DFT results

1. barium magnesium oxide (Ba2MgO3) (C2/c), (0 1 0) face: r²SCAN ionization potential 2.9 eV
2. TeO2 (P21/c), (1 0 -1) face: r²SCAN+D4 ionization potential 6.1 eV
3. indium vanadium oxide (InVO4) (Pban), (0 1 0) face: r²SCAN ionization potential 8.0 eV
4. CuNi9O10 (P-1), (120) surface: r²SCAN+U ionization potential 4.2 eV
5. mercury arsenide (HgAs2) (P41212), (0 0 1) face: r²SCAN ionization potential 4.8 eV
6. cesium gold iodide (Cs2AuI) (Fm-3m), (1 1 0) face: r²SCAN ionization potential 4.6 eV
7. Mg2SiO4 (Pbam), (1 1 1) face: r²SCAN ionization potential 6.1 eV
8. ZnGa4As4S (R3m), (11-20) face: r²SCAN ionization potential 5.3 eV
9. LiGa2SbSe2 (I-4m2), (1 1 6) face: r²SCAN+rVV10 ionization potential 5.5 eV
10. lithium cobalt hydride (Li3CoH6) (C2/m), (1 1 0) face, no spin: r²SCAN ionization potential 5.0 eV
11. AlPO4 (P21), (10-1) surface: r²SCAN ionization potential 8.2 eV
12. 1T-ZrS2, (0001) face: r²SCAN+rVV10 ionization potential 6.8 eV [experiment: ZrS2 (P-3m1): ionisation energy 6.9 eV (single crystal, (001) face, photoemission threshold)]